According to SevenNet-0 (machine-learned potential), CaTlInPbBr<sub>6</sub> (space group R3) has a mean atomic volume of 37.8 Å³/atom.
At the PET-OMat-S (machine-learned potential) level, RuPd5Pt3 (space group Imm2) shows a mean atomic volume of 15.2 Å³/atom.
As measured, VB (Cmcm) has a volume of 9.16 Å³/atom (295 K, diffraction). At the r2SCAN meta-GGA level, VB (space group P2<sub>1</sub>/m) shows a mean atomic volume of 9.0 Å³/atom.
As measured, Fe3Sn (P63/mmc) has a volume of 13.98 Å³/atom (diffraction). According to PET-OMat-S (machine-learned potential), Fe<sub>3</sub>Sn (space group Pm-3m) has a mean atomic volume of 13.7 Å³/atom.